Calculated properties

1. tetragonal AlLaBa₂O₅ [I4/mcm, tetragonal], (101) face: r2SCAN meta-GGA (remark: perhaps lowered by a distortion) surface energy 0.62 J/m^2
2. monoclinic Zr₄ZnN₅ [P2/m, monoclinic]: r2SCAN meta-GGA formation enthalpy -1.55 eV per atom
3. hexagonal tantalum disulphide [P-62c, hexagonal]: r²SCAN+rVV10 average volume per atom 20.4 Å3/atom [experiment: TaS2 (Fmm2): volume 35.06 Å³/atom (diffraction)]
4. rhombohedral Hg₂Zr₂Hf₂C₃ [R-3m, rhombohedral]: r2SCAN meta-GGA calculated band gap 0.00 eV
5. orthorhombic Tm₂SrO₄ [Cmcm, orthorhombic], (110) face: r2SCAN meta-GGA surface energy 1.29 J/m^2
6. Ni8FeO9 [I4/mmm]: r²SCAN+U formation enthalpy -1.25 eV per atom
7. tetragonal Co₂CeP₂ [P4/nmm, tetragonal]: r2SCAN meta-GGA formation enthalpy -1.03 eV per atom
8. monoclinic LaSb₃S₆ [P2₁/m, monoclinic]: r²SCAN+D4 hydrogenic donor binding energy 12.9 meV, donor Bohr radius 16.2 Å, shallow-acceptor binding energy (hydrogenic effective-mass model) 20.9 meV, aB* of a hydrogen-like acceptor 10.3 Å, static relative permittivity εr screening a point charge 36.4
9. hexagonal Ta₃SnO₆ [P6₃, hexagonal]: r2SCAN meta-GGA formation enthalpy -2.32 eV per atom
10. orthorhombic barium aluminum oxide [P2₁2₁2₁, orthorhombic]: r2SCAN meta-GGA volumetric mass density 4.07 g cm⁻³, signed distance to the hull of all other phases (positive above) -22 meV per atom, atomisation energy per atom 6.27 eV per atom [experiment: BaAl2O4 (P63): density 3.99 g/cm³]
11. tetragonal HgTa₄Te₂ [I4/mmm, tetragonal]: r2SCAN meta-GGA average volume per atom 23.0 Å3/atom
12. wurtzite beryllium telluride, hydrogen at an interstitial site: the study of a defect (r²SCAN+rVV10, against HSE06's band edges) defect formation energy at mid-gap under the most favorable growth conditions 1.61 eV